Task: estimate the DFT-PBEsol result for ordered Al$_{1.5}$Ga$_{0.5}$O$_{3}$ (R3) (P = 4 GPa).
Answer: mean atomic volume 9 Å^3/atom

Task: estimate the DFT-PBEsol result for Ni (Fm-3m).
Answer: mean atomic volume 10 Å^3/atom
In the lab, it shows a volume of 10.94 Å³/atom (293 K, diffraction).

Q: What does PET-MAD-S 1.6 (machine-learned potential) give for Ga$_{2}$BAs$_{3}$ (Imm2)?
A: The mean atomic volume is 19 Å^3/atom.

Q: What does DFT-PBE give for beta-LiGaO$_{2}$?
A: The mean atomic volume is 11 Å^3/atom.
As measured, it has a volume of 10.75 Å³/atom (diffraction).

Q: What does PET-OMat-S (machine-learned potential) give for ordered Ag$_{2}$Sb$_{0.5}$As$_{0.5}$ (P4mm) (ε_[100] = +1.5%, uniaxial)?
A: The mean atomic volume is 20 Å^3/atom.

Q: What does DFT-r2SCAN give for 2H delafossite AgCoO$_{2}$ (+1.5% (0001) biaxial strain)?
A: The mean atomic volume is 11 Å^3/atom.

Q: What does PET-OMat-S (machine-learned potential) give for TaTiSi$_{2}$ (Cmmm) (-2% (001) biaxial strain)?
A: The mean atomic volume is 15 Å^3/atom.

Q: What does SevenNet-0 (machine-learned potential) give for Ta$_{3}$Mo$_{2}$VC$_{6}$ (Pm) (-3% (100) biaxial strain)?
A: The mean atomic volume is 10 Å^3/atom.

Task: estimate the DFT-PBE result for Y$_{3}$Sc$_{2}$InN$_{6}$ (P3m1).
Answer: mean atomic volume 13 Å^3/atom

Task: estimate the vdW-DF-C09 result for Ruddlesden-Popper Ba2SnO4 (I4/mmm) (-1.2% biaxial strain in the (001) plane).
Answer: mean atomic volume 16 Å^3/atom
Measurements on unstrained Ba2SnO4 (I4/mmm) find a volume of 16.17 Å³/atom (diffraction).

Q: What does DFT-r2SCAN give for Mo6BC3 (Amm2)?
A: The mean atomic volume is 11 Å^3/atom.

Task: estimate the PET-OMat-S (machine-learned potential) result for Ba5Bi3 (P63/mcm).
Answer: mean atomic volume 47 Å^3/atom

Task: estimate the PET-OMAD-S (machine-learned potential) result for 2H delafossite CuGaO$_{2}$ (+0.5% (11$\bar{2}$0) biaxial strain).
Answer: mean atomic volume 11 Å^3/atom
In experiments on unstrained CuGaO2 (R-3m), the volume is 11.32 Å³/atom (diffraction).

Q: What does optB88-vdW give for TiPdSi2 (P21/m) (at 3 GPa)?
A: The mean atomic volume is 15 Å^3/atom.

Task: estimate the PET-OMAD-S (machine-learned potential) result for MoWO$_{5}$ (Fmm2) (remark: doubtful: it relaxed to a cell whose proportions differ from the given one's by over 8%).
Answer: mean atomic volume 16 Å^3/atom

Q: What does PBE+D3(BJ) give for ordered NbS$_{1.5}$Se$_{0.5}$ (P3m1) (P = 1.5 GPa)?
A: The mean atomic volume is 19 Å^3/atom.

Task: estimate the PBE+D3(BJ) result for MgSiN$_{2}$ (R$\bar{3}$m).
Answer: mean atomic volume 8 Å^3/atom

Task: estimate the DFT-PBEsol result for InAlS3 (R3c) (+2% biaxial strain in the (0001) plane).
Answer: mean atomic volume 20 Å^3/atom

Q: What does DFT-r2SCAN give for Ti$_{2}$NbCo$_{9}$ (Cmmm)?
A: The mean atomic volume is 11 Å^3/atom.

Q: What does DFT-PBE give for BiTaO$_{4}$ (P$\bar{4}$m2)?
A: The mean atomic volume is 13 Å^3/atom.
Experimentally, BiTaO4 (Pnna) has a volume of 13.72 Å³/atom (diffraction).

Task: estimate the DFT-r2SCAN result for w-BAs.
Answer: mean atomic volume 14 Å^3/atom
In experiments on BAs (F-43m), the volume is 13.63 Å³/atom (diffraction).

Q: What does DFT (LDA) give for Ga$_{2}$CS (R3m) (remark: doubtful)?
A: The mean atomic volume is 16 Å^3/atom.

Q: What does PET-OMAD-S (machine-learned potential) give for BaSrHgBi2 (P3m1)?
A: The mean atomic volume is 36 Å^3/atom.

Q: What does PET-MAD-S 1.6 (machine-learned potential) give for Co3NiSi8 (Cmmm)?
A: The mean atomic volume is 13 Å^3/atom.